First-principles data

| Crystal | Space group | Case | Functional | Remark | Result | measured |
|---|---|---|---|---|---|---|
| Ge2WO5 | C2/m | - | PBEsol | - | density 5.697 g/cm³; mean distance to the nearest neighbour 1.881 Å; lattice constant a 13.85 Å; lattice constant b 5.421 Å; lattice constant c 6.945 Å; β of the conventional cell 113.8 ° | - |
| Fe3Co4Ni2Ga3 | P-3m1 | - | PET-OMat-S (machine-learned potential) | - | lowest optical phonon at the zone centre (negative if imaginary) 76.71 cm⁻¹ | - |
| MgO | - | +3% uniaxial strain along [111], other dimensions held | B3LYP | - | calculated band gap 6.28 eV | unstrained MgO (Fm-3m): band gap = 7.8 eV (direct) |
| In6N5P | P3m1 | +0.8% biaxial strain in the (0001) plane | r2SCAN | - | strain normal to the (0001) plane -0.609 % | - |
| Mn | Fm-3m | - | PET-OMAD-S (machine-learned potential) | - | volume 10.4 Å³/atom | Mn (I-43m): volume = 12.21 Å³/atom (298 K, diffraction) |
| Au4Zn | R-3m | -1.2% biaxial strain in the (0001) plane | MACE-MPA-0 (machine-learned potential) | - | volume 17.4 Å³/atom | - |
| Zn2SeTe | R-3m | - | PBE | - | volume 21.9 Å³/atom | - |
| SrCd2As2 | P-3m1 | - | PBE | - | calculated smallest direct gap 0.268 eV | - |
| Ni3SO6 | R3 | - | PBE | not the ground state; doubtful | hole mass (harmonic mean over directions) 3.095 m_e | - |
| half-Heusler LuPtBi | - | - | LAK | without LO-TO splitting | highest zone-center phonon 131 cm-1 | - |
| MgY2GeS6 | P-6m2 | - | LDA | - | formation energy -1.50 eV/atom | - |
| Zr2Ni2In | P4/mbm | - | PBEsol | - | lattice constant a 7.117 Å; lattice constant c 3.302 Å; density 8.233 g/cm³; mean distance to the nearest neighbour 2.630 Å | - |